As measured, unstrained TiN (Fm-3m) has a volume of 9.51 Å³/atom (diffraction). Calculations on rock salt TiN (uniaxially strained by -1% along [001]) with LDA yield a volume of 9 Å³/atom. With r²SCAN, we obtain for RbFeTi3O8 (Cm) a net magnetic moment of 0.0 μB/atom.